{"compound": "CdSn2Br6", "space_group": "R-3m", "method": "r2SCAN+rVV10", "mean atomic volume [A^3/atom]": 31.9}
{"compound": "trigonal SrCa8P", "space_group": "P-3m1", "method": "PBEsol", "net spin moment [μB/atom]": 0.00}
{"compound": "monoclinic CaGa2GeO6", "space_group": "P2_1/c", "method": "r²SCAN", "heat of formation [eV per atom]": -2.31}
{"compound": "GeH", "space_group": "P63/mmc", "method": "vdW-DF3-opt2", "heat of formation [eV per atom]": 0.13}
{"compound": "trigonal Rb2C6H", "space_group": "P-3m1", "method": "r2SCAN+rVV10", "heat of formation [eV per atom]": -0.10}
{"compound": "δ-TaN", "space_group": "Fm-3m", "method": "r²SCAN", "heat of formation [eV per atom]": -0.95, "experiment": "TaN (hexagonal): formation enthalpy = -252.5 kJ/mol"}
{"compound": "tetragonal CrSnO2F", "space_group": "P4mm", "method": "r2SCAN+rVV10", "mean atomic volume [A^3/atom]": 12.3}
{"compound": "monoclinic CaYNiH5", "space_group": "P2_1/m", "method": "r²SCAN", "net spin moment [μB/atom]": 0.00}
{"compound": "hexagonal Zr5Sn4", "space_group": "P6_3/mcm", "method": "a learned potential, quasi-harmonic to first order, on a structure that the potential relaxed and DFT didn't", "orientationally averaged coefficient of linear thermal expansion α at 300 K from a machine-learned interatomic potential [×10⁻⁶ K⁻¹]": 9.8, "MLIP-predicted mean CLTE, 300 K to 1000 K [×10⁻⁶ K⁻¹]": 10.1, "Grüneisen parameter γ at 300 K (MLIP)": 1.83, "(∂P/∂T)_V at 300 K from a machine-learned interatomic potential [MPa/K]": 3.32, "MLIP-predicted coefficient of thermal expansion αa at 300 K [×10⁻⁶ K⁻¹]": 9.5, "linear thermal expansivity parallel to b at T = 300 K (machine-learned force field) [×10⁻⁶ K⁻¹]": 9.5}
{"compound": "BeGa2O4", "space_group": "I-42d", "method": "r2SCAN, averaged at 300 K", "⟨mh*⟩ [m_0]": 4.76}
{"compound": "Rb2Hg3Se4", "space_group": "Cm", "method": "r2SCAN+rVV10", "DOS effective mass of electrons mde [m_0]": 0.17, "effective electron mass mn* in the direction of lowest mass [m_0]": 0.14, "m*e along the heaviest axis [m_0]": 0.30, "splitting between the lowest and next conduction bands at the conduction band minimum [eV]": 1.06, "hole DOS mass [m_0]": 3.13, "hole effective mass in the lightest direction [m_0]": 0.44}
{"compound": "thortveitite-type Sc2Ge2O7", "method": "r²SCAN", "remark": "without LO-TO splitting", "maximum zone-center phonon frequency (no LO-TO splitting) [1/cm]": 1032}
{"compound": "tetragonal KLiBe2F6", "space_group": "P4_2/n", "method": "r2SCAN+rVV10", "heat of formation [eV per atom]": -3.38}
{"compound": "rock-salt ZrC", "space_group": "Fm-3m", "method": "r2SCAN+rVV10", "heat of formation [eV per atom]": -1.03, "experiment": "formation enthalpy = -201.1 kJ/mol (298 K)"}
{"compound": "tetragonal SrIn6Bi", "space_group": "P4/mmm", "method": "r²SCAN", "density [g/cc]": 7.24, "E_coh [eV per atom]": 2.53, "electronic density of states at the Fermi level N(EF) [per eV per atom]": 0.48}
{"compound": "tetragonal KTh2Se6", "space_group": "I4/mmm", "method": "r2SCAN+rVV10", "net spin moment [μB/atom]": 0.00}
{"compound": "tetragonal YbBeSi", "space_group": "P4/nmm", "method": "BEEF-vdW", "mean atomic volume [A^3/atom]": 17.2}
{"compound": "trigonal ScAgZnAsP", "space_group": "P3m1", "method": "PBE", "heat of formation [eV per atom]": -0.57}
{"compound": "orthorhombic LiSrSnSi", "space_group": "Cmcm", "method": "r²SCAN", "density [g/cc]": 4.23, "formation energy ΔEcp relative to the most competing phases [meV per atom]": 48, "E_coh [eV per atom]": 3.31, "electronic density of states at the Fermi level N(EF) [per eV per atom]": 0.33}
{"compound": "Bi2Se3", "space_group": "C2/m", "method": "r2SCAN+rVV10", "theoretical energy gap [eV]": 0.69, "experiment": "Bi2Se3 (R-3m): optical gap = 0.29 eV (295 K, onset of interband absorption in infrared transmittance)"}
{"compound": "cubic Ba2TiNbO6", "space_group": "Fm-3m", "method": "r²SCAN", "heat of formation [eV per atom]": -3.28}
{"compound": "trigonal MgZn2P2", "space_group": "P-3m1", "method": "r²SCAN", "mean atomic volume [A^3/atom]": 17.3}
{"compound": "trigonal Na2Al2Sb2O7", "space_group": "P-3m1", "method": "HSE06", "theoretical energy gap [eV]": 4.17}
{"compound": "NbSiAs", "space_group": "P4/nmm", "method": "PBEsol", "net spin moment [μB/atom]": 0.00}
{"compound": "Sr2WO5", "space_group": "C2/m", "system": "no spin", "method": "r²SCAN", "heat of formation [eV per atom]": -2.97}
{"compound": "akermanite Ca2MgSi2O7", "system": "temperature: 1600", "method": "PET-MAD, by heating in classical dynamics", "temperature of the first symmetry change of the time-averaged structure in molecular dynamics with a universal interatomic potential [K]": 150}
{"compound": "hexagonal SrAs", "space_group": "P6_3/mmc", "method": "r2SCAN+rVV10", "net spin moment [μB/atom]": 0.00}
{"compound": "cubic AgAl5S8", "space_group": "F-43m", "method": "r²SCAN", "heat of formation [eV per atom]": -1.12}
{"compound": "Cs6OS2", "space_group": "Fm-3m", "method": "r2SCAN+rVV10", "density [g/cc]": 4.59, "formation energy ΔEcp relative to the most competing phases [meV per atom]": 20, "E_coh [eV per atom]": 2.75}
{"compound": "trigonal In4Ga3Se3", "space_group": "P-3", "method": "r2SCAN+rVV10", "density [g/cc]": 5.92, "formation energy ΔEcp relative to the most competing phases [meV per atom]": 32, "E_coh [eV per atom]": 3.15, "electronic density of states at the Fermi level N(EF) [per eV per atom]": 0.14}
{"compound": "tetragonal MgGaAlSe4", "space_group": "I-4", "method": "r2SCAN+rVV10", "ε(0)": 8.1}
{"compound": "NbO2I", "space_group": "Pnma", "method": "r2SCAN+D4", "minimum optical vibrational frequency [1/cm]": 15, "wavenumber of the highest vibrational mode at the Brillouin zone center with TO–LO splitting [1/cm]": 851, "total hyperbolic bandwidth [1/cm]": 435, "ω_min of the polar optical modes [1/cm]": 89}